Relaxed structures from a DFT study of Zn on Nb's site in Nb2O5 (C2/c)

They can include metastable forms and reference structures, such as a clean host or a free molecule. Learned potentials proposed many of the starting structures, and made any amorphous part.

A periodic cell (Nb19O50Zn, charge -2, net moment 1 μB), relaxed in DD-RSH-CAM with forces of up to 0.12 eV/Å left:
70
Lattice="6.3972 -7.3394 0.0298 -7.8231 -2.4465 5.3619 -4.9713 -7.3394 -5.4214" pbc="T T T"
Nb -0.656 -13.535 -4.077
Nb -3.519 -11.038 -4.064
O -5.432 -6.837 -4.039
Zn -3.516 -6.212 -3.911
O -1.75 -15.028 -3.367
O -1.746 -10.109 -3.41
O 2.15 -11.917 -2.778
O -4.218 -9.515 -2.816
O -0.769 -12.467 -2.598
O -7.148 -10.042 -2.619
O -0.773 -7.588 -2.613
O -3.254 -11.879 -2.047
O 3.171 -9.435 -2.01
O -3.23 -7.034 -1.947
Nb -4.212 -13.418 -1.386
Nb -1.411 -11.009 -1.409
Nb -7.815 -8.532 -1.424
O -6.043 -7.917 -1.359
Nb -1.47 -6.091 -1.386
O -6.021 -12.882 -1.339
Nb 2.162 -10.992 -1.34
O 0.357 -10.344 -1.337
Nb -4.212 -8.538 -1.344
Nb 2.141 -6.083 -1.305
O 0.354 -5.497 -1.341
O -8.795 -11.948 -0.76
O -2.502 -14.374 -0.687
O -2.444 -9.456 -0.695
O 3.949 -7.009 -0.652
O -2.44 -4.557 -0.682
O -4.866 -14.984 -0.249
O -4.922 -10.029 -0.104
O 1.487 -7.61 -0.108
O -4.922 -5.13 -0.107
O 1.452 -2.711 -0.113
O -7.834 -9.516 0.041
O -7.864 -14.445 0.068
O -1.473 -11.973 0.062
O -1.462 -7.069 0.095
O -1.48 -2.187 0.084
O -10.248 -10.235 0.528
O -3.955 -12.546 0.672
O -3.958 -7.644 0.695
O 2.378 -5.198 0.657
O -3.942 -2.752 0.708
O -6.757 -11.625 1.278
Nb -8.63 -11.003 1.261
Nb -2.168 -8.595 1.306
O -6.76 -6.723 1.306
Nb -8.604 -6.145 1.313
Nb -2.17 -3.701 1.328
Nb -4.993 -11.043 1.351
O -0.355 -9.179 1.352
Nb 1.456 -8.579 1.383
Nb -4.983 -6.116 1.367
O -0.371 -4.283 1.357
O -3.148 -10.089 2.01
O -9.454 -7.616 2.036
O -3.123 -5.216 2.001
O 0.771 -7.029 2.538
O -5.64 -9.533 2.588
O -5.597 -4.654 2.612
O -2.175 -7.597 2.775
O -8.572 -5.108 2.759
O -4.656 -7.029 3.364
O -4.676 -2.111 3.35
Nb -2.883 -10.979 4.012
O -1.073 -10.367 4.03
Nb -2.877 -6.118 4.021
Nb -5.677 -3.593 4.083

A periodic cell (Nb19O50Zn, charge +3), relaxed in HSE06 with forces of up to 0.52 eV/Å left:
70
Lattice="6.3972 -7.3394 0.0298 -7.8231 -2.4465 5.3619 -4.9713 -7.3394 -5.4214" pbc="T T T"
Nb -3.362 -10.967 -4.151
O 0.958 -14.179 -4.095
Nb -0.774 -13.675 -4.029
Zn -3.573 -6.917 -3.8
O -1.671 -10.149 -3.434
O -1.756 -15.099 -3.316
O 1.655 -11.983 -3.319
O -4.148 -9.445 -2.938
O -0.812 -12.551 -2.584
O -7.072 -10.05 -2.605
O -0.77 -7.599 -2.585
O -3.237 -11.822 -2.086
O 3.15 -9.518 -2.018
O -3.26 -7.024 -1.884
Nb -1.336 -11.018 -1.376
O 0.481 -10.403 -1.405
Nb -7.787 -8.554 -1.39
O -6.028 -7.926 -1.355
Nb -1.439 -6.087 -1.381
Nb -4.096 -13.228 -1.343
O -5.998 -12.916 -1.348
Nb -4.206 -8.612 -1.347
Nb 2.183 -6.051 -1.324
O 0.38 -5.47 -1.344
Nb 2.254 -10.794 -0.936
O -8.735 -12.01 -0.802
O -2.617 -14.414 -0.675
O -2.423 -9.493 -0.721
O 4.015 -6.964 -0.684
O -2.425 -4.508 -0.666
O 1.464 -2.775 -0.261
O -4.913 -10.114 -0.159
O -4.911 -5.209 -0.236
O 1.51 -7.535 -0.04
O -1.498 -12.011 0.061
O -7.789 -9.541 0.084
O -1.456 -7.062 0.131
O -1.424 -2.125 0.092
O -7.463 -14.34 0.365
O -10.209 -10.312 0.452
O -4.029 -12.67 0.64
O 2.608 -5.17 0.612
O -3.954 -7.71 0.695
O -3.972 -2.732 0.695
O -6.385 -13.963 0.929
O -6.823 -6.849 1.23
O -6.732 -11.674 1.297
Nb -8.55 -10.991 1.271
O -0.379 -9.269 1.278
Nb -2.182 -8.582 1.279
Nb -8.674 -6.234 1.345
Nb -5.094 -6.206 1.252
Nb -1.878 -3.572 1.264
Nb -4.988 -11.01 1.384
O -0.213 -4.335 1.38
Nb 1.29 -8.443 1.486
O -2.986 -5.197 1.922
O -3.149 -10.147 2.015
O -9.604 -7.647 2.067
O -5.537 -4.699 2.466
O -5.643 -9.541 2.57
O 0.691 -7.066 2.655
O -2.132 -7.695 2.845
O -8.566 -5.133 2.764
O -4.583 -7.008 3.309
O -4.646 -2.148 3.314
Nb -2.819 -5.935 3.595
Nb -2.764 -10.902 3.926
O -0.999 -10.329 3.993
Nb -5.593 -3.662 3.971

A periodic cell (Nb19O50Zn, charge +2, net moment 1 μB), relaxed in HSE06 with forces of up to 0.57 eV/Å left:
70
Lattice="6.3972 -7.3394 0.0298 -7.8231 -2.4465 5.3619 -4.9713 -7.3394 -5.4214" pbc="T T T"
Nb -0.737 -13.62 -4.064
Nb -3.378 -10.956 -4.148
O -5.509 -6.974 -4.071
Zn -3.644 -6.944 -3.784
O 1.897 -11.983 -3.583
O -1.704 -10.123 -3.432
O -1.786 -15.028 -3.302
O -4.171 -9.45 -2.905
O -0.77 -12.506 -2.586
O -7.085 -10.016 -2.617
O -0.766 -7.599 -2.594
O -3.235 -11.836 -2.081
O 3.143 -9.532 -2.027
O -3.258 -7.024 -1.884
O -6.012 -12.805 -1.374
Nb -1.307 -11.026 -1.403
O 0.482 -10.362 -1.386
Nb -7.774 -8.518 -1.406
Nb -1.446 -6.099 -1.372
Nb -4.11 -13.21 -1.315
Nb -4.187 -8.625 -1.311
O -6.024 -7.916 -1.32
Nb 2.171 -6.05 -1.318
O 0.377 -5.471 -1.325
Nb 2.243 -10.794 -0.925
O -8.782 -11.977 -0.801
O -2.605 -14.385 -0.661
O -2.43 -9.489 -0.715
O 3.973 -6.994 -0.675
O -2.442 -4.527 -0.655
O -4.913 -5.198 -0.217
O 1.432 -2.747 -0.245
O -4.925 -10.111 -0.13
O 1.481 -7.523 -0.024
O -1.461 -11.989 0.055
O -7.807 -9.532 0.064
O -1.449 -7.073 0.129
O -1.45 -2.18 0.082
O -7.49 -14.386 0.189
O -6.136 -14.411 0.539
O -10.234 -10.279 0.471
O -4 -12.642 0.643
O 2.57 -5.145 0.605
O -3.946 -7.703 0.709
O -3.987 -2.72 0.696
O -6.75 -11.703 1.281
Nb -8.555 -10.983 1.254
O -0.372 -9.263 1.313
Nb -2.184 -8.609 1.302
O -6.787 -6.825 1.253
Nb -8.641 -6.21 1.345
Nb -5.053 -6.186 1.289
Nb -1.92 -3.626 1.297
Nb -5.025 -11.032 1.406
O -0.232 -4.334 1.395
Nb 1.294 -8.412 1.513
O -3.161 -10.136 2.036
O -3.013 -5.206 1.976
O -9.509 -7.62 2.091
O -5.559 -4.676 2.488
O -5.666 -9.557 2.578
O 0.649 -7.064 2.699
O -2.126 -7.657 2.822
O -8.55 -5.095 2.763
O -4.604 -7.014 3.326
O -4.655 -2.128 3.322
Nb -2.811 -5.958 3.716
Nb -2.773 -10.924 3.96
O -1.019 -10.301 4.034
Nb -5.607 -3.629 3.983

A periodic cell (Nb19O50Zn, charge +1, net moment 2 μB), relaxed in HSE06 with forces of up to 0.20 eV/Å left:
70
Lattice="6.3972 -7.3394 0.0298 -7.8231 -2.4465 5.3619 -4.9713 -7.3394 -5.4214" pbc="T T T"
O 0.978 -14.052 -4.27
Nb -0.983 -13.383 -4.08
Nb -3.604 -10.913 -4.054
Zn -3.204 -6.095 -3.687
O -1.732 -14.995 -3.356
O -1.708 -10.096 -3.402
O -4.215 -9.441 -2.878
O 2.175 -11.919 -2.822
O -0.759 -12.471 -2.574
O -7.144 -10.039 -2.571
O -0.7 -7.618 -2.563
O -3.252 -11.811 -2.108
O 3.212 -9.437 -2.021
O -3.194 -7.021 -1.905
Nb -4.111 -13.285 -1.41
Nb 2.223 -10.998 -1.359
Nb -1.352 -10.896 -1.367
Nb -7.834 -8.548 -1.395
O -6.053 -7.897 -1.361
Nb 2.19 -6.103 -1.406
O -5.966 -12.947 -1.259
O 0.404 -10.296 -1.325
Nb -4.221 -8.492 -1.33
Nb -1.36 -6.079 -1.316
O 0.409 -5.431 -1.308
O -8.786 -11.893 -0.773
O -2.58 -14.403 -0.673
O -2.422 -9.434 -0.711
O 3.926 -6.984 -0.707
O -2.402 -4.543 -0.685
O -4.901 -10.089 -0.177
O -4.892 -5.159 -0.166
O 1.481 -7.588 -0.113
O 1.483 -2.613 -0.128
O -1.474 -11.976 0.046
O -7.978 -14.36 0.114
O -7.935 -9.522 0.111
O -1.439 -2.141 0.121
O -1.4 -7.062 0.169
O -6.03 -15.87 0.3
O -3.966 -12.659 0.634
O -10.232 -10.169 0.576
O -3.928 -7.694 0.664
O 2.371 -5.188 0.712
O -3.923 -2.749 0.712
O -6.68 -11.724 1.308
Nb -8.447 -11.088 1.337
Nb -4.891 -11.064 1.316
O -0.345 -9.253 1.336
Nb -2.138 -8.591 1.335
O -6.711 -6.787 1.269
Nb -8.508 -6.14 1.31
Nb -4.933 -6.149 1.311
Nb -2.197 -3.67 1.336
Nb 1.42 -8.577 1.362
O -0.365 -4.287 1.35
O -3.156 -10.122 1.965
O -3.11 -5.22 1.999
O -9.359 -7.638 2.052
O -5.673 -9.535 2.484
O -5.622 -4.638 2.485
O 0.764 -7.078 2.621
O -2.163 -7.623 2.821
O -8.528 -5.111 2.759
O -4.649 -7.009 3.336
O -4.667 -2.1 3.365
Nb -5.652 -3.643 3.949
Nb -2.864 -10.972 4.014
O -1.045 -10.364 3.97
Nb -2.847 -6.089 4.035

A periodic cell (Nb19O50Zn, charge +3), relaxed in DD-RSH-CAM with forces of up to 0.42 eV/Å left:
70
Lattice="6.3972 -7.3394 0.0298 -7.8231 -2.4465 5.3619 -4.9713 -7.3394 -5.4214" pbc="T T T"
Nb -3.328 -10.969 -4.142
O -5.393 -6.798 -4.096
Nb -0.735 -13.674 -4.025
Zn -3.461 -6.76 -3.806
O 1.555 -11.946 -3.389
O -1.655 -10.141 -3.436
O -1.745 -15.078 -3.305
O -4.129 -9.479 -2.907
O -0.798 -12.542 -2.604
O -7.072 -10.041 -2.629
O -0.805 -7.573 -2.625
O -3.216 -11.835 -2.093
O 3.14 -9.534 -2.009
O -3.256 -7.044 -1.875
O -5.992 -12.942 -1.354
Nb -1.338 -11.029 -1.37
O 0.486 -10.452 -1.381
Nb -7.789 -8.568 -1.42
Nb -4.201 -8.616 -1.354
O -6.028 -7.963 -1.362
Nb -1.448 -6.104 -1.373
O 0.379 -5.512 -1.356
Nb -4.089 -13.225 -1.348
Nb 2.183 -6.063 -1.296
Nb 2.262 -10.793 -0.9
O -8.721 -12.005 -0.813
O -2.633 -14.417 -0.677
O -2.407 -9.509 -0.717
O 4.043 -6.983 -0.663
O -2.428 -4.521 -0.654
O -4.9 -5.204 -0.171
O 1.505 -2.78 -0.244
O -4.887 -10.104 -0.127
O -1.522 -12.032 0.046
O 1.531 -7.53 -0.024
O -7.818 -9.539 0.055
O -1.465 -7.068 0.114
O -1.428 -2.152 0.073
O -7.532 -14.298 0.328
O -10.213 -10.325 0.438
O -4.044 -12.671 0.626
O 2.614 -5.176 0.613
O -3.956 -7.712 0.699
O -3.975 -2.712 0.698
O -6.476 -13.915 0.906
O -6.847 -6.836 1.232
O -6.733 -11.623 1.305
Nb -8.558 -10.982 1.252
O -0.381 -9.22 1.289
Nb -2.203 -8.588 1.279
Nb -8.704 -6.245 1.329
Nb -5.111 -6.225 1.278
Nb -1.859 -3.584 1.262
Nb -4.984 -11 1.399
O -0.192 -4.309 1.378
Nb 1.293 -8.43 1.5
O -2.951 -5.186 1.94
O -3.144 -10.151 2.032
O -9.671 -7.658 2.041
O -5.518 -4.725 2.491
O -5.607 -9.548 2.603
O 0.708 -7.054 2.652
O -8.61 -5.154 2.733
O -2.141 -7.685 2.816
O -4.584 -7.022 3.315
O -4.655 -2.154 3.305
Nb -2.82 -5.935 3.596
Nb -2.775 -10.919 3.93
Nb -5.592 -3.672 3.976
O -7.401 -3.047 3.953

A periodic cell (Nb19O50Zn, charge +3), relaxed in DD-RSH-CAM with forces of up to 0.63 eV/Å left:
70
Lattice="6.3972 -7.3394 0.0298 -7.8231 -2.4465 5.3619 -4.9713 -7.3394 -5.4214" pbc="T T T"
O 0.85 -14.233 -4.103
Nb -3.347 -10.954 -4.147
Nb -0.835 -13.689 -4.039
Zn -3.777 -7.389 -3.797
O -1.672 -10.128 -3.44
O -1.787 -15.087 -3.272
O 1.64 -12.033 -3.326
O -4.131 -9.374 -2.945
O -0.848 -12.531 -2.619
O -7.079 -10.015 -2.628
O -0.797 -7.588 -2.605
O -3.252 -11.809 -2.09
O 3.146 -9.528 -2.03
O -3.277 -7.05 -1.891
O -5.989 -12.912 -1.358
Nb -1.314 -11.024 -1.405
O 0.498 -10.44 -1.414
Nb -7.781 -8.549 -1.392
Nb -1.452 -6.098 -1.4
Nb -4.086 -13.215 -1.335
Nb -4.186 -8.62 -1.281
O -6.024 -7.959 -1.329
Nb 2.189 -6.045 -1.328
O 0.373 -5.524 -1.319
Nb 2.275 -10.79 -0.918
O -8.721 -12.036 -0.807
O -2.603 -14.393 -0.663
O -2.423 -9.501 -0.708
O 3.991 -6.952 -0.679
O -2.428 -4.508 -0.655
O -4.896 -5.19 -0.197
O 1.471 -2.762 -0.245
O -4.901 -10.114 -0.125
O -1.477 -11.995 0.026
O 1.527 -7.514 0.005
O -7.814 -9.55 0.067
O -1.481 -7.066 0.118
O -1.44 -2.121 0.062
O -7.417 -14.36 0.334
O -10.192 -10.338 0.43
O -4.014 -12.65 0.632
O 2.594 -5.14 0.591
O -3.96 -7.707 0.68
O -3.976 -2.702 0.686
O -6.325 -14.053 0.873
O -6.82 -6.815 1.224
O -6.725 -11.643 1.31
Nb -8.533 -10.979 1.263
O -0.388 -9.238 1.296
Nb -2.175 -8.56 1.267
Nb -8.663 -6.19 1.331
Nb -5.099 -6.199 1.262
Nb -1.869 -3.54 1.251
Nb -4.989 -11.008 1.415
O -0.204 -4.272 1.39
Nb 1.284 -8.428 1.505
O -2.955 -5.164 1.923
O -3.158 -10.106 2.039
O -9.498 -7.569 2.135
O -5.514 -4.709 2.481
O -5.64 -9.545 2.586
O 0.7 -7.06 2.679
O -8.557 -5.051 2.73
O -2.14 -7.669 2.825
O -4.589 -7.011 3.287
O -4.65 -2.159 3.314
Nb -2.797 -5.921 3.566
Nb -2.742 -10.886 3.908
O -0.984 -10.338 4.025
Nb -5.571 -3.666 3.973

A periodic cell (Nb19O50Zn, charge +2, net moment 1 μB), relaxed in DD-RSH-CAM with forces of up to 0.21 eV/Å left:
70
Lattice="6.3972 -7.3394 0.0298 -7.8231 -2.4465 5.3619 -4.9713 -7.3394 -5.4214" pbc="T T T"
Nb -0.707 -13.622 -4.057
Nb -3.357 -10.961 -4.145
O -5.473 -6.944 -4.065
Zn -3.563 -6.798 -3.806
O 1.755 -11.974 -3.498
O -1.692 -10.121 -3.436
O -1.771 -15.028 -3.303
O -4.154 -9.48 -2.885
O -0.789 -12.51 -2.59
O -7.089 -10.018 -2.645
O -0.794 -7.58 -2.634
O -3.232 -11.84 -2.089
O 3.138 -9.539 -2.022
O -3.255 -7.041 -1.892
O -5.999 -12.86 -1.376
Nb -1.315 -11.039 -1.401
O 0.482 -10.409 -1.368
Nb -7.777 -8.538 -1.429
Nb -1.451 -6.11 -1.384
Nb -4.095 -13.214 -1.32
Nb -4.183 -8.628 -1.33
O -6.024 -7.961 -1.336
Nb 2.174 -6.064 -1.299
O 0.375 -5.511 -1.345
Nb 2.249 -10.799 -0.919
O -8.764 -11.981 -0.809
O -2.608 -14.394 -0.669
O -2.422 -9.501 -0.713
O 3.999 -7.006 -0.656
O -2.442 -4.541 -0.654
O -4.898 -5.189 -0.162
O 1.469 -2.753 -0.232
O -4.898 -10.1 -0.11
O -1.489 -12.006 0.038
O -7.832 -9.539 0.033
O 1.505 -7.521 -0.015
O -1.463 -7.078 0.101
O -1.455 -2.197 0.064
O -7.54 -14.369 0.216
O -10.232 -10.297 0.453
O -6.214 -14.22 0.649
O -4.008 -12.644 0.629
O 2.568 -5.152 0.604
O -3.948 -7.698 0.705
O -3.985 -2.71 0.683
Nb -8.561 -10.983 1.239
O -6.742 -11.64 1.286
O -0.375 -9.21 1.315
Nb -2.194 -8.602 1.291
O -6.801 -6.805 1.256
Nb -8.658 -6.218 1.331
Nb -5.062 -6.198 1.306
Nb -1.907 -3.634 1.29
Nb -5.008 -11.016 1.407
O -0.221 -4.309 1.386
Nb 1.304 -8.404 1.518
O -3.149 -10.134 2.047
O -2.992 -5.204 1.997
O -9.565 -7.625 2.064
O -5.541 -4.699 2.51
O -5.626 -9.56 2.604
O 0.683 -7.054 2.687
O -8.585 -5.115 2.737
O -2.138 -7.654 2.797
O -4.601 -7.028 3.337
O -4.662 -2.139 3.306
Nb -2.812 -5.969 3.712
Nb -2.782 -10.935 3.957
O -1.02 -10.359 4.015
Nb -5.603 -3.645 3.988

A periodic cell (Nb19O50Zn, charge +1, net moment 2 μB), relaxed in DD-RSH-CAM with forces of up to 0.18 eV/Å left:
70
Lattice="6.3972 -7.3394 0.0298 -7.8231 -2.4465 5.3619 -4.9713 -7.3394 -5.4214" pbc="T T T"
O 0.945 -14.057 -4.24
Nb -0.997 -13.375 -4.085
Nb -3.602 -10.903 -4.044
Zn -3.217 -6.097 -3.662
O -1.698 -10.081 -3.397
O -1.739 -14.979 -3.349
O -4.195 -9.452 -2.855
O 2.177 -11.918 -2.796
O -0.778 -12.456 -2.595
O -7.158 -10.026 -2.595
O -0.714 -7.606 -2.593
O -3.257 -11.819 -2.117
O 3.214 -9.443 -2.028
O -3.194 -7.035 -1.901
Nb -4.103 -13.288 -1.411
Nb -1.352 -10.899 -1.374
Nb -7.837 -8.559 -1.404
O -6.05 -7.938 -1.353
Nb 2.199 -6.11 -1.403
O -5.96 -12.981 -1.258
Nb 2.228 -10.997 -1.347
O 0.404 -10.326 -1.317
Nb -4.218 -8.5 -1.317
Nb -1.363 -6.085 -1.324
O 0.409 -5.474 -1.313
O -8.778 -11.909 -0.768
O -2.582 -14.407 -0.67
O -2.418 -9.441 -0.703
O 3.922 -6.994 -0.708
O -2.401 -4.552 -0.682
O -4.878 -10.084 -0.155
O 1.497 -7.58 -0.091
O -4.875 -5.148 -0.143
O 1.502 -2.599 -0.104
O -1.49 -11.983 0.02
O -7.982 -14.38 0.088
O -7.938 -9.53 0.086
O -1.411 -7.067 0.147
O -1.456 -2.15 0.093
O -6.058 -15.898 0.34
O -3.965 -12.648 0.625
O -10.226 -10.154 0.562
O -3.928 -7.684 0.658
O 2.372 -5.174 0.706
O -3.922 -2.737 0.711
O -6.674 -11.69 1.311
Nb -8.443 -11.084 1.327
Nb -4.881 -11.06 1.326
O -0.345 -9.215 1.34
Nb -2.14 -8.584 1.324
O -6.712 -6.749 1.266
Nb -8.516 -6.136 1.301
Nb -4.93 -6.144 1.317
O -0.366 -4.242 1.342
Nb -2.205 -3.663 1.327
Nb 1.423 -8.568 1.371
O -3.153 -10.108 1.971
O -3.107 -5.207 2.004
O -9.365 -7.62 2.055
O -5.657 -9.542 2.5
O -5.608 -4.65 2.503
O 0.778 -7.08 2.633
O -8.542 -5.095 2.73
O -2.175 -7.61 2.796
O -4.649 -7.02 3.328
O -4.668 -2.115 3.363
Nb -2.863 -10.975 4.005
O -1.04 -10.395 3.976
Nb -2.842 -6.099 4.028
Nb -5.648 -3.654 3.954
